CdSn5O6 in #99, lattice parameters set to MgSn5O6 values by r2SCAN+D3(BJ) → computed E_g 0.00 eV
Zr3Si3N8 in #166 by vdW-DF-cx → m_e* 0.50 m₀
Mg2SnGeO6 in #8, (100) in-plane biaxial strain of -1% by rigid-ion Morse (force field) → strain energy E_s 1.519 meV per atom, average in-plane stress (tensile positive) -2.045 GPa
Pt3Au in Cmmm by r²SCAN → computed E_g 0.00 eV
V2WMoS8 in #187 by HSE → max. atomic spin moment m_s 0.986 μB
ordered Ge0.5Si2.5N4 in #6, (010) in-plane biaxial strain of -1.2% by GGA-PBEsol → cell parameter a 7.603 Å, cell parameter along the b axis 2.965 Å, c-axis length 7.638 Å, D_calc 3.611 g/cm^3, nearest-neighbor distance averaged over all atoms 1.735 Å, minimum distance from N to its nearest neighbors 1.712 Å
Sn2ZrTiO6 in #38 by GW (G0W0@PBE) → computed E_g 2.28 eV
Au3Cu3Sn2 in #38, +3.38% shear deformation between [001] and [100] by LDA → N(E) within ~0.2 eV of E_F 0.262 states/eV per atom, strain energy E_s 2.575 meV per atom, τ_shear 1.557 GPa
ZrNiAl in #189, (11-20) in-plane biaxial strain of +2% by PET-MAD-S 1.6 (machine-learned potential) → strain energy E_s 7.819 meV per atom, average in-plane stress (tensile positive) 3.882 GPa
TaSi5Ge6 in Pmm2 by PET-OMAD-S (machine-learned potential) → incompressibility 76 GPa
In4TeSeS2, sheet by HSE06@PBE → computed E_g 2.03 eV
Pb2TiSnO6 in Pmm2, +2% biaxial strain in the (100) plane, other dimensions held by GGA-PBE → computed E_g 1.78 eV
Na6PBi in P-6m2 by GGA-PBEsol → cell parameter a 5.182 Å, c-axis length 9.203 Å, D_calc 2.932 g/cm^3, nearest-neighbor distance averaged over all atoms 2.945 Å, minimum distance from Bi to its nearest neighbors 2.992 Å, maximum distance from Bi to its first-shell neighbors 3.434 Å
LiC in #71, (001) in-plane biaxial strain of +2.4% by GGA-PBEsol → maximum distance from C to its first-shell neighbors 1.261 Å, lattice strain Δd/d_0 of the (001) planes -0.765 %
WReS4 in Cm, +3% biaxial strain in the (100) plane, other dimensions held by r2SCAN+D3(BJ) → nearest-neighbor distance averaged over all atoms 2.395 Å, minimum distance from W to its nearest neighbors 2.406 Å, maximum distance from W to its first-shell neighbors 2.450 Å
ordered In0.5Al0.5N in #156, (0001) in-plane biaxial strain of +1% by PBE+D3(BJ) → V/N 13.2 Å3/atom
Rh3PtNi2Al6 in #99, (001) in-plane biaxial strain of -0.75% by r2SCAN+rVV10 → computed E_g 0.00 eV
HfZr6TiN8 in #10, -3% uniaxial strain parallel to [010] by r²SCAN → cell parameter a 5.596 Å, cell parameter along the b axis 3.111 Å, c-axis length 10.78 Å, D_calc 7.967 g/cm^3, nearest-neighbor distance averaged over all atoms 2.238 Å, minimum distance from N to its nearest neighbors 2.185 Å
InGaAlSb3 in #156, (0001) in-plane biaxial strain of +1.5% by GGA-PBE → frequency of the lowest Γ-point optical mode (negative values denote imaginary frequencies) 34.48 1/cm
Zn6S5Te in Cm by PET-OMAD-S (machine-learned potential) → ΔE_f -0.72 eV atom⁻¹
Ti3IrSi4 in Pm, +1% biaxial strain in the (001) plane by r²SCAN → V/N 14.5 Å3/atom
KMnP in P4/nmm by LDA (remark: not the ground state) → net spin moment 0.53 μB per atom
La2O3 (lanthanum oxide) in #115 by PET-OMat-S (machine-learned potential) → V/N 18.9 Å3/atom [measured: La2O3 (Ia-3): volume = 18.62 Å³/atom (diffraction)]
Al6S7 in #11 by GGA-PBEsol → ΔE_f -0.88 eV atom⁻¹
HgZn3S4 in P3m1 by r²SCAN → ΔE_f -0.75 eV atom⁻¹
ordered Sc0.25In0.75N in #8 by r²SCAN → computed smallest direct gap 1.051 eV
Ta2ReMoP4 in #156 by GGA-PBEsol → N(E) within ~0.2 eV of E_F 0.408 states/eV per atom
ordered Ta0.5Nb0.5Al3 in #123, (001) in-plane biaxial strain of -1% by TPSS → computed E_g 0.00 eV
PbSiCSn in #156 by r²SCAN (remark: doubtful) → N(E) within ~0.2 eV of E_F 0.280 states/eV per atom
Pt3Fe in #221, lattice parameters set to Ni3Fe values by GGA-PBEsol → N(E) within ~0.2 eV of E_F 1.099 states/eV per atom, average electron speed at the Fermi level 3.735 10⁵ m/s, spin polarization around the Fermi energy -31.22 %, max. atomic spin moment m_s 2.402 μB [measured: unstrained Pt3Fe (phase not stated): ordered moment = 3.3 μB (for Fe)]
AuIn2Sb2 in #2, biaxially strained by +1.5% in the (001) plane, cell otherwise fixed by WC → N(E) within ~0.2 eV of E_F 0.404 states/eV per atom
D03 triiron aluminide, external pressure of 5 GPa by r²SCAN (remark: doubtful) → V/N 11.7 Å3/atom